tetragonal TcN$_{4}$Cl$_{2}$ [I4/mmm, #139] by r²SCAN+rVV10 → density 3.24 g/cm³, energy above competing phases 5 meV/atom, cohesive energy 4.48 eV/atom, states at Fermi level 0.24 per eV per atom
orthorhombic TiNi$_{2}$Cu intermetallic [Pmmn, #59] by r²SCAN → volume 12 Å³ per atom
tetragonal actinium platinum germanide (AcPt$_{2}$Ge$_{2}$) [I4/mmm, #139] by r²SCAN → density 12.23 g/cm³, energy above competing phases 51 meV/atom, cohesive energy 5.48 eV/atom, states at Fermi level 0.37 per eV per atom
tetragonal NaBaCaNbO$_{5}$ [P4/nmm, #129] by r²SCAN → formation energy -2.9 eV per atom
triclinic SrPbFeOsO$_{6}$ [P1, #1] by r²SCAN → density 8.61 g/cm³, cohesive energy 5.22 eV/atom
monoclinic H$_{2}$SO$_{4}$ [C2/c, #15] by r²SCAN+D4 → volume 11 Å³ per atom [measured: volume 11.15 Å³/atom (diffraction)]
orthorhombic SrCdGeS$_{4}$ [Ama2, #40] by r²SCAN → formation energy -1.2 eV per atom
monoclinic lithium manganese iron oxide (LiMnFeO$_{4}$) [Cc, #9] by r²SCAN+U → spin polarisation of a current along its best direction 0.0 %, largest altermagnetic splitting 0.00 eV, mean altermagnetic splitting 0.000 eV, lead of the best altermagnetic order over the best other -11.0 meV per magnetic atom
RbLiCrO4 [P31c] by r²SCAN → net magnetic moment 0.0 μB per atom
cubic ScTiCu$_{2}$ intermetallic [Fm$\bar{3}$m, #225] by r²SCAN → shear modulus 38 GPa, Young's modulus 103 GPa
trigonal Lu$_{2}$PH$_{3}$ [P$\bar{3}$m1, #164] by r²SCAN → density 8.79 g/cm³, energy above competing phases 35 meV/atom, cohesive energy 4.20 eV/atom
beta1-Ni$_{3}$Si by GGA-PBE → calculated band gap 0.0 eV [measured: band gap 0 eV (metallic, no gap)]
NaNi2AlO6 [C2/m] by r²SCAN+rVV10 → volume 11 Å³ per atom
Fe3GeN4 [Pmn21] by r²SCAN → formation energy -0.1 eV per atom
NbTeI3 [P2/c] by r²SCAN+D4 → volume 37 Å³ per atom
orthorhombic LiEuBi intermetallic [Pnma, #62] by r²SCAN+rVV10 → volume 27 Å³ per atom
hexagonal lithium osmium boride (Li$_{2}$Os$_{2}$B) [P6$_{3}$/mmc, #194] by r²SCAN → volume 13 Å³ per atom
cubic thallium palladium bromide (Tl$_{2}$PdBr$_{6}$) [Fm$\bar{3}$m, #225] by r²SCAN+rVV10 → net magnetic moment 0.0 μB per atom
cubic lithium lead fluoride (LiPbF$_{3}$) [Pm$\bar{3}$m, #221] by r²SCAN → density 7.79 g/cm³, energy above competing phases 25 meV/atom, cohesive energy 4.18 eV/atom
orthorhombic LiCoPO$_{4}$ [Cmcm, #63] by r²SCAN+U → swelling with the Li, against the emptied crystal 7.9 %, mean voltage for removing all the Li 4.32 V, mean binding energy of the Li 4.32 eV per atom, energy above rivals with all the Li removed 7 meV per atom, energy above rivals once emptied of Li 7 meV per atom
monoclinic indium telluride (In$_{2}$Te$_{3}$) [P2$_{1}$/c, #14] by HSE → calculated band gap 1.5 eV [measured: In2Te3 (F-43m): band gap 1.2 eV]
cubic cesium nickel iodide (Cs$_{2}$NiI$_{6}$) [Fm$\bar{3}$m, #225] by r²SCAN+rVV10 → density 5.19 g/cm³, energy above competing phases 56 meV/atom, cohesive energy 2.57 eV/atom
orthorhombic chromium beryllium boride (CrBeB) [Pnma, #62] by r²SCAN → bulk modulus 194 GPa
monoclinic RbNb$_{3}$O$_{4}$F$_{2}$ [C2, #5] by r²SCAN → volume 16 Å³ per atom